NbMoCo6 [P4/mmm]
functional: DFT (PBEsol)
volume: 11.5 A^3/atom

In3NPSb [P3m1]
functional: MS1
volume: 25.0 A^3/atom

SrAuZnSi2 [I-4m2]
functional: SevenNet-l3i5 (machine-learned potential)
volume: 19.6 A^3/atom

Y2Au2Te [Amm2]
functional: DFT (PBEsol)
volume: 25.7 A^3/atom

A15 W, ε_biax = -2.4% in the (110) plane
functional: EAM (force field)
volume: 14.8 A^3/atom
expt.: unstrained W (Pm-3n): volume 16.42 Å³/atom (diffraction)

CsCl-type NiAl
functional: LAK
volume: 12.0 A^3/atom
expt.: volume 11.96 Å³/atom (diffraction)

FeB [Cmcm]
functional: DFT-LDA
volume: 7.6 A^3/atom
expt.: FeB (Pnma): volume 8.23 Å³/atom (300 K, diffraction)

BaPb3S4 [Cmmm], -1.6% strain applied along the [010] axis
functional: DFT (r2SCAN)
volume: 27.9 A^3/atom

Hf2TiSe3Te3 [P3m1], at 1.5 GPa
functional: HSE06+D3(BJ)
volume: 24.0 A^3/atom

TaMn [Pm-3m]
functional: DFT (r2SCAN)
volume: 14.1 A^3/atom

Ga6N3PAs2 [P31m]
functional: DFT (r2SCAN)
volume: 16.3 A^3/atom

Ta5Mo [Cmmm]
functional: DFT (r2SCAN)
volume: 17.6 A^3/atom

AgIn3P2Se2 [P-4m2]
functional: MACE-MPA-0 (machine-learned potential)
volume: 27.8 A^3/atom

Fe2Si [P-3m1]
functional: DFT (PBEsol)
volume: 10.4 A^3/atom

L12 FePd3 [Pm-3m]
functional: PET-OMat-S (machine-learned potential)
volume: 14.7 A^3/atom

Al4NPAs2 [P-42m]
functional: PET-MAD-S 1.6 (machine-learned potential)
volume: 18.4 A^3/atom

CuHg2GaTeSe2S [P1]
functional: DFT (PBEsol)
volume: 25.3 A^3/atom

ordered Cs0.5Rb0.5NaTiO3 [Amm2]
functional: hybrid DFT (HSE06)
volume: 15.5 A^3/atom

Mg5HgS2Se2Te2 [P1]
functional: DFT-LDA
volume: 26.6 A^3/atom

B2PN [Amm2]
functional: r²SCAN+rVV10
volume: 12.4 A^3/atom

TiMo3 [Immm]
functional: PET-MAD-S 1.6 (machine-learned potential)
volume: 15.8 A^3/atom

Hf2Se3S [P-3m1]
functional: PET-OMat-S+D3(BJ) (machine-learned potential)
volume: 23.7 A^3/atom

BaPdP2 [Cmcm]
functional: PET-MAD-S 1.6 (machine-learned potential)
volume: 21.4 A^3/atom

In3As2Sb [P3m1]
functional: DFT-LDA
volume: 29.6 A^3/atom

MgCN2 [R-3m], ε_biax = +1% in the (11-20) plane
functional: PET-MAD-S 1.6 (machine-learned potential)
volume: 11.0 A^3/atom

Y3Cu2PdIn3 [P-62m]
functional: r²SCAN+D3(BJ)
volume: 20.9 A^3/atom

In2GaAsP2 [I-4m2]
functional: DFT (PBEsol)
volume: 24.4 A^3/atom

ordered CuIn0.5Al0.5Se2 [I-4], ε_biax = +0.75% in the (001) plane
functional: hybrid DFT (HSE06)
volume: 23.5 A^3/atom

ordered AlSi0.25Ge0.75P [Cm], ε_biax = -1% in the (001) plane
functional: DFT (PBEsol)
volume: 20.8 A^3/atom

GaInNAs [Pmn21]
functional: PET-OMAD-S (machine-learned potential)
volume: 18.7 A^3/atom

CV2 [P-3m1], -1.2% strain applied along the [11-20] axis
functional: HISS
volume: 10.3 A^3/atom
expt.: unstrained CV2 (Pbcn): volume 10.99 Å³/atom (diffraction)

AgCuCdSiSe4 [I-4]
functional: DFT (r2SCAN)
volume: 24.0 A^3/atom